## ZnB12O24H10 [#14]
HSEsol results
volume: 8.8 Å³/atom
measured: volume = 8.94 Å³/atom (296 K, diffraction)

## W10O29 (tungsten oxide) [#10]
r2SCANh results
volume: 13.7 Å³/atom
measured: volume = 13.67 Å³/atom (diffraction)

## paraelectric CsH2PO4
revPBE+D3 results
volume: 15.0 Å³/atom
measured: volume = 14.67 Å³/atom (diffraction)

## BaPd(IO3)4 [P1]
r2SCAN0 results
volume: 16.7 Å³/atom
measured: volume = 16.60 Å³/atom (293 K, diffraction)

## Ag2WO4 (silver tungsten oxide) [#34]
rVV10 results
volume: 13.9 Å³/atom

## VAlTe2O8 [#14]
AM05 results
volume: 13.3 Å³/atom
measured: volume = 13.05 Å³/atom (298 K, diffraction)

## Bi2CdS4 (bismuth cadmium sulfide) [#12]
r2SCAN+D3 results
volume: 24.3 Å³/atom

## Pr2Te4O11 [#15]
r2SCAN+rVV10 results
volume: 15.3 Å³/atom
measured: volume = 15.30 Å³/atom (diffraction)

## C14 Fe2Nb
r2SCAN-L results
volume: 13.2 Å³/atom

## ErCl3 [C2/m]
HSE06+D3 results
volume: 28.5 Å³/atom

## xenotime HoPO4
rVV10 results
volume: 12.1 Å³/atom
measured: volume = 11.86 Å³/atom (diffraction)

## V-Au compound VAu2 [#63]
B3LYP results
volume: 18.1 Å³/atom
measured: volume = 15.93 Å³/atom (diffraction)

## HgF (mercury fluoride) [#139]
DFT-PBEsol results
volume: 18.4 Å³/atom
measured: volume = 18.25 Å³/atom (diffraction)

## LiGaSe2 (lithium gallium selenide) [#33]
HSEsol results
volume: 22.8 Å³/atom
measured: volume = 22.98 Å³/atom (diffraction)

## defect chalcopyrite Ga2ZnS4
hybrid DFT (HSE06) results
volume: 21.3 Å³/atom

## Rb3Ti3O20P5 [#29]
optB86b-vdW results
volume: 13.9 Å³/atom

## Ca2Fe2O5 (calcium iron oxide) [#62]
PBE+U results
volume: 12.8 Å³/atom
measured: volume = 12.40 Å³/atom (diffraction)

## TbScO3 [Pnma]
vdW-DF-cx results
volume: 12.2 Å³/atom
measured: volume = 12.39 Å³/atom (diffraction)

## Ir2S3 (iridium sulfide) [#60]
vdW-DF-cx results
volume: 15.6 Å³/atom

## SrCu2O2 (strontium copper oxide) [#141]
AM05 results
volume: 14.5 Å³/atom

## BiO4I [#29]
BEEF-vdW results
volume: 16.0 Å³/atom
measured: volume = 14.96 Å³/atom (296 K, diffraction)

## C15 Al2Ca
PBEsol, at 300 K with vibrations, on the crystal relaxed again in that results
volume: 21.2 Å³/atom
measured: volume = 21.49 Å³/atom (diffraction)

## B2 AgSc
DFT-PBEsol results
volume: 19.3 Å³/atom
measured: volume = 19.86 Å³/atom (diffraction)

## rock-salt PbSe [#225]
r2SCAN+rVV10 results
volume: 28.9 Å³/atom
measured: volume = 28.67 Å³/atom (298 K, diffraction)

## cubic La2O3 [Ia-3]
optB86b-vdW results
volume: 18.2 Å³/atom
measured: volume = 18.62 Å³/atom (diffraction)

## antifluorite Na2S [#225]
r2SCAN0 results
volume: 22.8 Å³/atom
measured: volume = 23.39 Å³/atom (diffraction)

## SmCsGeSe4 [#19]
vdW-DF3-opt2 results
volume: 30.8 Å³/atom
measured: volume = 31.04 Å³/atom (298 K, diffraction)

## CsInTe2 (cesium indium telluride) [#15]
PBE+D3 results
remark: it relaxed far from the starting structure
volume: 42.6 Å³/atom
measured: volume = 42.56 Å³/atom (293 K, diffraction)

## GdIr2 [Fd-3m]
rev-vdW-DF2 results
volume: 18.1 Å³/atom
measured: volume = 17.93 Å³/atom (diffraction)

## eta-carbide-type Ni2Ti4O
revPBE+D3 results
volume: 12.3 Å³/atom
measured: volume = 12.98 Å³/atom (diffraction)

## ferroelectric NbLiO3
B3LYP results
volume: 10.8 Å³/atom
measured: volume = 10.63 Å³/atom (293 K, diffraction)

## argyrodite-type Ag8SiS6 [#33]
HSEsol results
volume: 19.2 Å³/atom
measured: volume = 19.59 Å³/atom (diffraction)